Simulation summary

At the HSE06@PBE level, molybdenum dibromide dioxide (MoO2Br2) (Cc, monoclinic) ([001], [010] shear strain component = +3%) shows a computed bandgap of 2.31 eV.
At the DFT-LDA level, Na9Ga4 (Cmcm) (on the lattice of Na9Sn4) shows a computed bandgap of 0.00 eV.
At the DFT (PBE) level, YAlS3 (R-3c, rhombohedral) shows a computed bandgap of 1.41 eV.
According to PBE+U, GeZr2SiO8 (Cmm2) has a computed bandgap of 2.49 eV.
At the DFT (PBEsol) level, Pt5Pd3Si8 (Pm, monoclinic) (ε_[001] = +2%, uniaxial) shows a computed bandgap of 0.00 eV.
According to WC, AgCuAl6 (P4/mmm, tetragonal) has a computed bandgap of 0.00 eV.
Experiment gives ZnSe0.5Te0.5 (alloy, F-43m) a band gap of 2.3 eV. At the GW (G0W0 from PBE) level, Zn2SeTe (P-4m2) shows a computed bandgap of 1.81 eV.
At the HSE06 hybrid DFT level, BiSbSeTe2 (Cm, monoclinic) (remark: doubtful: the step to a band edge, which was taken from another method's bands, may not hold here) shows a computed bandgap of 0.35 eV.
At the HSE06@PBE level, Ga4TeSe3 (P3m1, trigonal) (under 3 GPa) shows a computed bandgap of 0.92 eV.
Experiment gives BaS (Fm-3m) a band gap of 3.88 eV. At the GW (G0W0 from PBEsol) level, BaS (P63/mmc) shows a computed bandgap of 3.68 eV.
At the DFT (PBEsol) level, BeLa3PS4 (P-43m, cubic) shows a computed bandgap of 1.53 eV.
In experiments on SrTiO3 (perovskite), the band gap is 3.2 eV (indirect, approximate). According to DFT (PBE), strontium titanate (SrTiO3) (P4mm, tetragonal) has a computed bandgap of 1.94 eV.
According to vdW-DF, TaNb3Co8 (P3m1, trigonal) (spin-restricted) has a computed bandgap of 0.00 eV.
According to PBE0@PBE, InGa3Se3S (P3m1, trigonal) ((0001)-plane biaxial strain: +2.25%) has a computed bandgap of 1.40 eV.
At the HSEsol level, Y3ScO6 (P3m1, trigonal) shows a computed bandgap of 5.36 eV.
At the DFT-LDA level, Ge2Si (Fm-3m) shows a computed bandgap of 0.00 eV.